VGeSi (F222, No. 22) (+1.6% biaxial strain in the (010) plane) was studied in PET-OMat-S (machine-learned potential), where its volume per atom equals 14.1 Å3/atom.

Hg5S3SeTe (Imm2, No. 44) was studied in DFT-PBEsol, where its volume per atom equals 27.9 Å3/atom.

LiCuMnO3 (C2/m, No. 12) was studied in PBE+U, where its volume per atom equals 9.7 Å3/atom.

Co3NiSi8 (Pm-3m) (+1.6% uniaxial strain along [001]) was studied in GFN1-xTB (tight binding), where its volume per atom equals 13.9 Å3/atom.

SnCl4 (P2/c, No. 13) was studied in SevenNet-l3i5+D3(BJ) (machine-learned potential), where its volume per atom equals 27.3 Å3/atom.

Within DFT-PBE, Li2TaNbO6 (R-3, No. 148) is found to have a volume per atom of 10.9 Å3/atom.

GaAlN2 (P-6m2, No. 187) was studied in MACE-MPA-0 (machine-learned potential), where its volume per atom equals 10.7 Å3/atom.

Ti3NbN4 (Pm-3m, No. 221) was studied in vdW-DF-C09, where its volume per atom equals 9.7 Å3/atom.

Within DFT-PBE, Cd (I4/mmm, No. 139) is found to have a volume per atom of 23.3 Å3/atom. In experiments on Cd (P63/mmc), the volume is 21.59 Å³/atom (diffraction).

Ho5Co21B4 (P6/mmm) was studied in DFT-PBE, where its volume per atom equals 12.6 Å3/atom.

La2Sn2O7 (Fd-3m, No. 227) was studied in PET-MAD-S 1.6+D3(BJ) (machine-learned potential), where its volume per atom equals 13.9 Å3/atom.

MgLaAlO4 (I4mm, No. 107) was studied in SCAN, where its volume per atom equals 11.9 Å3/atom.

Within optB88-vdW, C (Fmmm, No. 69) (+2% uniaxial strain along [100]) is found to have a volume per atom of 9.0 Å3/atom. Experimentally, unstrained C (Fmmm) has a volume of 8.74 Å³/atom (diffraction).

NaF2H (R-3m, No. 166) was studied in DFT-PBE, where its volume per atom equals 12.6 Å3/atom. When NaF2H (R-3m) is measured, the volume is 11.98 Å³/atom (diffraction).

InAl3N4 (P3m1, No. 156) was studied in PET-MAD-S 1.6 (machine-learned potential), where its volume per atom equals 11.6 Å3/atom.

Within DFT-PBE, In3AlP3Bi (Amm2) is found to have a volume per atom of 24.2 Å3/atom.